Task: estimate the PBE0 result for inverse Heusler Mn2CoAl (F-43m) (+2.4% biaxial strain in the (001) plane, other dimensions held) (remark: doubtful).
Answer: net magnetization 0.50 μB per atom
As measured, unstrained Mn2CoAl (F-43m) has a saturation moment per atom of 0.5 μB (polycrystal, 5 K, SQUID magnetometry).

Q: What does DFT-PBEsol give for Pd2PtNi5 (P4/mmm) (on the lattice of Mn2PtNi5)?
A: The net magnetization is 0.53 μB per atom.

Task: estimate the DFT (LDA) result for TiNiAl (Amm2) (+2% uniaxial strain along [010]).
Answer: net magnetization 0.11 μB per atom

Task: estimate the DFT-PBE result for Y5Co5Ga (Cmcm).
Answer: net magnetization 0.00 μB per atom

Task: estimate the DFT-PBE result for Mn2AlSb (P21).
Answer: net magnetization 1.05 μB per atom

Q: What does MS2 give for MgCoO2 (Pmmm) (on the lattice of CdCoO2)?
A: The net magnetization is 0.00 μB per atom.

Q: What does DFT-PBEsol give for MnFeNi6 (P4/mmm)?
A: The net magnetization is 1.23 μB per atom.

Q: What does optB88-vdW give for NiAs-type CrTe (P63/mmc) (+2% uniaxial strain along [11-20])?
A: The net magnetization is 1.97 μB per atom.
In the lab, unstrained CrTe (NiAs-type hexagonal, P63/mmc) shows a saturation moment per atom of 1.15 μB (2 K, vibrating sample magnetometry).

Task: estimate the DFT (r2SCAN) result for AuMnSb (F-43m) (remark: not the ground state).
Answer: net magnetization 1.62 μB per atom

Q: What does DFT-PBE give for Sr2RuNbO6 (I4/m) (-0.5% biaxial strain in the (001) plane)?
A: The net magnetization is 0.10 μB per atom.

Q: What does DFT (r2SCAN) give for Sr3CoPtO6 (Cc)?
A: The net magnetization is 0.27 μB per atom.

Q: What does r²SCAN+rVV10 give for In2FeF4 (I4/mmm)?
A: The net magnetization is 0.57 μB per atom.

Q: What does revPBE give for NaCrSSe (R3m)?
A: The net magnetization is 0.75 μB per atom.

Q: What does DFT-PBE give for a sheet of TiCrCl6?
A: The net magnetization is 0.50 μB per atom.

Task: estimate the SCAN result for Sr2RuTaO6 (P4/mmm) (+1.6% biaxial strain in the (001) plane).
Answer: net magnetization 0.10 μB per atom

Q: What does RPBE give for YCo5 (P6/mmm)?
A: The net magnetization is 1.18 μB per atom.
As measured, YCo5 (P6/mmm) has a saturation moment per atom of 1.39 μB (CaCu5 type, 4.2 K).